* ordered Hf0.25Ti0.75O2 [Immm]: GFN1-xTB (tight binding) average volume per atom 9.7 Å^3/atom
* ordered Ge0.75Sn0.25 [Cm]: PET-OMat-S (machine-learned potential) average volume per atom 27.0 Å^3/atom
* hafnium germanate (HfGeO4) [P-4m2]: revPBE average volume per atom 11.1 Å^3/atom [expt.: HfGeO4 (I41/a): volume = 10.34 Å³/atom (diffraction)]
* ordered In0.75Ga0.25Sb [Cm]: r2SCAN+D3(BJ) (remark: doubtful: so small a gap may close between the k-points) calculated bandgap energy 0.04 eV